Calculated properties

Crystal  Space group  System  Theory  Remark  Result  measured
Ta$_2$VC$_3$  Immm  (001) facet, 9.2 Å thick film  GGA-PBEsol  doubtful  density of states within about 0.2 eV of the Fermi energy 0.575 states/eV per atom  -
Fe3Pt3SbAs2  P-62m  -  GGA-PBE  -  E$_{form}$ 0.06 eV per atom  -
zinc-blende InP  F-43m  (110) surface, 12.5 Å film  GGA-PBE  -  IP 5.18 eV  ionisation energy = 5.68 eV (single crystal, (110) face, photoelectric threshold)
Au$_4$Cu  C2/m  (001) facet, 11.7 Å thick film  GGA-PBE  -  average nearest-neighbor distance 2.702 Å; vertical distance between the film's topmost and bottommost nuclei 9.807 Å; minimum distance between any two atoms 2.678 Å  -
In$_2$PSb  P$\bar{4}$m2  arsenic substituting for antimony, on 1 of 8 sublattice sites  GGA-PBEsol  -  lattice constant a 4.357 Å; unit-cell edge length c 6.194 Å; ⟨d⟩ from the doped site to its 4 NNs 2.637 Å; volumetric strain based on volume per atom -1.232 %  -
B2 LiHg  -  (110) facet, 6.9 Å thick film  LDA  doubtful  vacuum work function 4.01 eV  -
orthorhombic GeS  Pnma  isolated sheet, thickness of 4 layers  optB86b-vdW  -  calculated band-gap energy 1.28 eV  GeS (Pnma): band gap = 1.6 eV (nanostructure, 60 layers, absorption edge)
CdZn4Se3Te2  R3m  (11-20) surface, 8.3 Å film  GGA-PBEsol  -  surface energy 0.25 J/m2  -
trigonal InAlBAs3  #156  Hg_In, site fraction 1/4  GGA-PBE  -  ΔE$_{sub}$ 0.72 eV  -
In$_5$As$_3$Sb$_2$  Cm  neutral arsenic monovacancy (site 3 of 3), 30-atom cell, μ$_i$ = μ$_i$(pure element)  MACE-MPA-0+D3(BJ) (machine-learned potential)  -  E$_f$ 1.54 eV  -
SnGeO4  Pnc2  neutral Ge-on-Sn antisite, 24-atom cell, from the pure elements  PBE+D3  doubtful: it includes the strain energy of another functional's geometry  E$_f$ 0.16 eV  -
Si  -  (311) facet, 9.8 Å thick hydrogen-passivated film  WC  -  IP 4.90 eV  -